DFT results

| Formula | Space group | Functional | Calculated bandgap energy [eV] | measured |
|---|---|---|---|---|
| CsRbIn2Br8 | I-4, No. 82 | HSE06 | 4.11 | - |
| Ra2Fe2OSe2F2 | I4/mmm, No. 139 | r2SCAN | 0.82 | - |
| YAuSe2 | P-421m | HSE06 | 1.16 | - |
| K3MnF6 | P2_1/c, No. 14 | r2SCAN+U | 1.74 | - |
| C12H10Hg | P2_1/c, No. 14 | HSE06 | 4.71 | - |
| Sr2ZnPN | P2_1/m, No. 11 | HSE06 | 1.69 | - |
| CaFeP2O7 | P-1, No. 2 | HSE06 | 4.29 | - |
| La8GeP3Te4 | R-3m, No. 166 | r2SCAN+rVV10 | 0.00 | - |
| SrZnOsO5 | P-1, No. 2 | HSE06 | 0.64 | - |
| Na3Bi2ScTe6 | C2/m, No. 12 | HSE06 | 2.03 | - |
| B6C | R-3m, No. 166 | HSE06 | 0.13 | - |
| CaRuO3 | R-3 | HSE06 | 2.17 | CaRuO3 (Pnma): band gap 0 eV (a metal, no gap) |